| formula | symmetry | system | method | calculated lowest direct band-gap energy E_dir [eV] | experiment |
|---|---|---|---|---|---|
| cubic aluminum antimonide | - | ε_biax = +1.5% in the (001) plane | PBE | 1.323 | unstrained AlSb (zincblende, F-43m): smallest direct gap 2.39 eV (at zone centre, extrapolated to 0 K) |
| AlIn₂P₂Sb | I-4m2, #119 | - | PBEsol0 | 1.617 | - |
| β-cristobalite silica | I-42d, #122 | at p = 4 GPa | HSE06@PBE | 8.302 | SiO2 (P42/mnm) at ambient pressure: optical gap 8.75 eV (single crystal, 290 K, optical absorption threshold) |
| MgZnO2 | P3m1 | +1.5% biaxial strain in the (0001) plane | GW (G₀W₀@PBE) | 3.534 | MgZnO2 (alloy, P63mc): band gap 4.5 eV (film) |
| rock-salt yttrium nitride | - | - | r2SCAN | 0.935 | smallest direct gap 1.45 eV (powder, optical absorption edge) |
| rock-salt calcium sulfide | - | at p = 2 GPa | GW (G₀W₀@PBE) | 4.873 | CaS (Fm-3m) at ambient pressure: smallest direct gap 5.3 eV |
| hexagonal gallium nitride | - | ε_biax = +0.75% in the (0001) plane | HSE06@PBE | 3.120 | unstrained GaN (P63mc): band gap 3.4 eV (bulk) |
| GaBP₂ | P3m1, #156 | ε_biax = +3% in the (0001) plane | GW (G₀W₀@PBE) | 1.464 | - |